Calculations on orthorhombic SrNi5P2 (space group Immm, No. 71) (compare: mixture) with GGA-PBEsol yield a volume in PBEsol of 13.27 Å³ per atom, a formation energy in PBEsol of -0.615 eV per atom and a largest moment on an atom in PBEsol of 0.00 μB.
With GGA-PBEsol, we obtain for tetragonal PtTl2 (space group I4/mcm, No. 140) (compare: mixture) a volume in PBEsol of 21.81 Å³ per atom and a formation energy in PBEsol of -0.078 eV per atom. Measurements on it find a volume of 21.58 Å³/atom (diffraction).